{"formula": "SiO₂", "sg": "P6₂22", "case": "-2.4% uniaxial strain along [1-100]", "lab value": "unstrained SiO2 (P6222): volume 13.23 Å³/atom (diffraction)", "xc": "non-SCC DFTB (tight binding)", "V/N [Å3/atom]": 12.9}
{"formula": "Mo₂CoNiP₂", "sg": "P-62m", "case": "+1% biaxial strain in the (0001) plane", "xc": "PBE", "V/N [Å3/atom]": 12.4}
{"formula": "RuNiSi₂", "sg": "P2₁", "xc": "MACE-MPA-0 (machine-learned potential)", "V/N [Å3/atom]": 12.2}
{"formula": "Sr₂Hg₄CdAl", "sg": "R-3m", "xc": "PET-OMAD-S (machine-learned potential)", "V/N [Å3/atom]": 24.4}
{"formula": "ZrSiC₂", "sg": "Cm", "xc": "PBE", "V/N [Å3/atom]": 12.3}
{"formula": "MnP-type PdSi", "sg": "Pnma", "case": "at 1.5 GPa", "lab value": "PdSi (Pnma) at ambient pressure: volume 14.51 Å³/atom (diffraction)", "xc": "PET-OMat-S (machine-learned potential)", "V/N [Å3/atom]": 14.9}
{"formula": "alpha-CsPbI₃", "lab value": "CsPbI3 (Pnma): volume 44.39 Å³/atom (293 K, diffraction)", "xc": "PBE+D3(BJ)", "V/N [Å3/atom]": 50.9}
{"formula": "w-BN", "sg": "P63mc", "case": "-3% uniaxial strain along [11-20]", "lab value": "unstrained BN (F-43m): volume 5.91 Å³/atom (diffraction)", "xc": "PBEsol", "V/N [Å3/atom]": 5.7}